iron thallium oxide FeTlO3 [R-3, No. 148], strained +0.75% in shear between [1-100] and [11-20]
functional: DFT (r2SCAN)
maximum atom-resolved spin moment: 2.418 μB
E_strain: 0.107 meV atom⁻¹
shear component of the stress tensor: 0.342 GPa

wurtzite-derived orthorhombic zinc tin nitride [Pna21, No. 33]
functional: r2SCAN+rVV10
remark: doubtful: it includes the strain energy of another functional's geometry
ΔE relative to R3m: -120.2 meV atom⁻¹

pre-perovskite lead titanate, 10 GPa
functional: DFT (r2SCAN)
relative volume change: -11.07 %

Zr2Co2GeSb [I-42d]
functional: DFT (r2SCAN)
E_f: -0.6 eV atom⁻¹

Mg2RuH6 [Fm-3m], -2% uniaxial strain along [111]
functional: DFT (PBEsol)
remark: doubtful
directional harmonic mean hole mass ⟨1/mh*⟩⁻¹: 8.743 m_e

ordered SnCd3S3.5Se0.5 [P3m1, No. 156]
functional: DFT (PBEsol)
mean atomic volume: 27 Å3/atom

MgFeIr intermetallic [Imma, No. 74], ↑↑↓↓ spin order
functional: DFT (LDA)
density of states within about 0.4 eV of the Fermi energy: 0.967 states/eV per atom
maximum atom-resolved spin moment: 1.790 μB
total energy with respect to the ferromagnetically initialised state: 39.59 meV per Fe atom

B2 IrAl [Pm-3m, No. 221], biaxial ε∥ = -0.75%, (111) plane
functional: DFT (PBEsol)
density of states within about 0.2 eV of the Fermi energy: 0.306 states/eV per atom
E_strain: 2.300 meV atom⁻¹
half-trace of the in-plane stress tensor (compression negative): -3.703 GPa

tetragonal Mo2B [I4/mcm], +1% biaxial strain in the (001) plane
functional: DFT (r2SCAN)
mean atomic volume: 12 Å3/atom
measured: unstrained Mo2B (I4/mcm): volume 12.15 Å³/atom (diffraction)

barium lanthanum oxide BaLa2O4 [Cmcm, No. 63], -0.75% uniaxial strain parallel to [100]
functional: r2SCAN0
theoretical band-gap energy: 5.0 eV

barium molybdenum tungsten oxide BaMoWO6 [P312, No. 149]
functional: DFT (r2SCAN)
cell length a: 5.367 Å
lattice constant c: 5.589 Å
volumetric mass density: 6.111 g/cc
average distance from each atom to its closest neighbor: 2.033 Å

FeCu7 intermetallic [Fm-3m, No. 225]
functional: vdW-DF2
remark: not the ground state
density of states within about 0.2 eV of the Fermi energy: 0.824 states/eV per atom
electron spin polarization in an energy window around EF: -69.77 %
maximum atom-resolved spin moment: 2.570 μB

MnIr3Pd intermetallic [Imm2, No. 44]
functional: r2SCAN-L
remark: not the ground state
density of states within about 0.2 eV of the Fermi energy: 1.019 states/eV per atom
electron spin polarization in an energy window around EF: 10.41 %
maximum atom-resolved spin moment: 2.893 μB

MnNi2 intermetallic [P21/m, No. 11], -1.5% uniaxial strain parallel to [100]
functional: DFT (r2SCAN)
mean atomic volume: 11 Å3/atom

SrAg2Te2 [P-3m1]
functional: r2SCAN-L
E_f: -0.8 eV atom⁻¹

Ge5SnSe4Te2 [Pmm2, No. 25]
functional: PET-OMAD-S (machine-learned potential)
mean atomic volume: 24 Å3/atom

FeCoNi intermetallic [P3m1, No. 156], using the RuCoNi cell parameters
functional: PBEsol+SOC
magnetization M: 1.6 μB/atom
measured: unstrained Fe0.333Co0.333Ni0.333 (alloy, Fm-3m): saturation moment per atom 1.702 μB (5 K, SQUID magnetometry)

antiperovskite Lu3AlC [Pm-3m, No. 221]
functional: DFT (PBEsol)
density of states within about 0.2 eV of the Fermi energy: 0.216 states/eV per atom
Hill shear modulus: 78.02 GPa
polycrystalline Young's modulus (Hill): 183.2 GPa
elastic stiffness constant C11: 210.5 GPa
elastic stiffness constant C12: 35.23 GPa
elastic stiffness constant C44: 72.19 GPa

Hf4CO [Pmmm]
functional: DFT (r2SCAN)
mean atomic volume: 16 Å3/atom

lead cadmium tin sulfide Pb2CdSnS4 [R-3m, No. 166]
functional: DFT (PBEsol)
mean atomic volume: 24 Å3/atom

nickel palladium silicide NiPdSi [P4/nmm, No. 129]
functional: MS-B86bl
mean atomic volume: 14 Å3/atom

HfNi2Al5 intermetallic [I4/mmm, No. 139], biaxial ε∥ = -3%, (001) plane
functional: DFT (PBEsol)
theoretical band-gap energy: 0.0 eV

lanthanum titanium aluminum oxide LaTiAl2O6 [P-3m1, No. 164]
functional: MS0
magnetization M: 0.1 μB/atom

Cs2Te3 [Cmc21], -1% uniaxial strain along [100]
functional: DFT (LDA)
theoretical lowest direct band-gap energy E_dir: 0.678 eV